Li2NbBiO6 [R3]; LDA; hole mass (harmonic mean over directions) 1.932 m_e
GeBi2Te4, atomically thin sheet; PBEsol (remark: doubtful); electron affinity 4.26 eV
MgTiO3 [R3m]; MACE-MPA-0 (machine-learned potential) (remark: without LO-TO splitting); top optical phonon 707 cm⁻¹ [experimental value: MgTiO3 (R-3): highest zone-centre phonon 714 cm⁻¹ (powder, 293 K, Raman spectroscopy)]
BiSbSe3 [R3m]; PET-OMAD-S+D3(BJ) (machine-learned potential); volume 25.7 Å³ per atom
CaZnO2 [P-4m2]; rigid-ion Morse (force field) (remark: doubtful: it relaxed to a cell whose proportions differ from the given one's by over 8%); volume 14.7 Å³ per atom
Cd3Hg3SSe5 [P3m1]; MACE-MPA-0+D3(BJ) (machine-learned potential) (remark: without LO-TO splitting); top optical phonon 252 cm⁻¹
SnO2 [P4_2/nmc]; HSE06@PBE; calculated band gap 2.43 eV [experimental value: SnO2 (P42/mnm): band gap 3.47 eV (298 K)]
GaHfAs2F [P-6m2]; PET-MAD-S 1.6 (machine-learned potential); lowest optical phonon at the zone centre (negative if imaginary) -50.75 cm⁻¹
delafossite PtCoO2, +1.5% (11-20) biaxial strain; PET-OMAD-S (machine-learned potential); energy relative to the unstrained cell 7.340 meV/atom; mean in-plane stress, positive in tension 7.667 GPa
BaCaTi2O6 [P4/mmm], +0.8% axial strain in the [110] direction; r²SCAN; energy relative to the unstrained cell 0.634 meV/atom; uniaxial stress, positive in tension 2.359 GPa
Zn3CdS2SeTe [Cm], (001) plane strained biaxially by +1.5%, remaining dimensions unchanged; Stillinger-Weber (force field); energy relative to the unstrained cell 5.784 meV/atom; mean in-plane stress, positive in tension 2.504 GPa
rocksalt InTe; WC; density of states within about 0.2 eV of the Fermi level 0.488 states/eV per atom; mean Fermi velocity 9.608 10⁵ m/s
GeSi2O6 [C2], -0.5% (001) biaxial strain; CHGNet 0.3.0+D3(BJ) (machine-learned potential); volume 13.0 Å³ per atom
Sn2Ge5Si [Pm]; PET-OMAD-S (machine-learned potential); volume 25.1 Å³ per atom
HfNbO4 [P2_1/m]; PBE; energy of formation -2.96 eV per atom
TiSiC2 [P3m1], +0.75% (0001) biaxial strain; MACE-MPA-0+D3(BJ) (machine-learned potential); volume 11.4 Å³ per atom
Mo6PbS8 [R-3], -1.5% (0001) biaxial strain; GFN1-xTB (tight binding); density of states within about 0.4 eV of the Fermi level 0.607 states/eV per atom; energy relative to the unstrained cell 4.031 meV/atom; mean in-plane stress, positive in tension -2.276 GPa
Hf2SSe2Te [P3m1], +1.12% shear, axes [11-20] and [0001]; r2SCAN+D3(BJ); energy relative to the unstrained cell 0.103 meV/atom; shear stress 0.115 GPa
NiBi2O4 [P42/mbc]; r²SCAN; net moment 0.00 μB per atom
Ta3S2 [Aem2], +3% (100) biaxial strain; CHGNet 0.3.0 (machine-learned potential); energy relative to the unstrained cell 8.614 meV/atom; mean in-plane stress, positive in tension 2.818 GPa
VMnAlC [P-6m2]; PBEsol; net moment 0.32 μB per atom
MgCdZn3O5 [R3m]; MACE-MPA-0+D3(BJ) (machine-learned potential); elastic constant C44 27.75 GPa; Poisson's ratio (Hill average) 0.368; longitudinal speed of sound in a polycrystal 5.577 km/s; transverse speed of sound in a polycrystal 2.551 km/s; elastic Debye temperature 365.1 K
SnGe2SiO8 [P3m1]; LDA (remark: doubtful: it includes the strain energy of another functional's geometry); energy of formation -1.94 eV per atom
hexagonal Y2O2S [P-3m1]; PBE; volume 16.6 Å³ per atom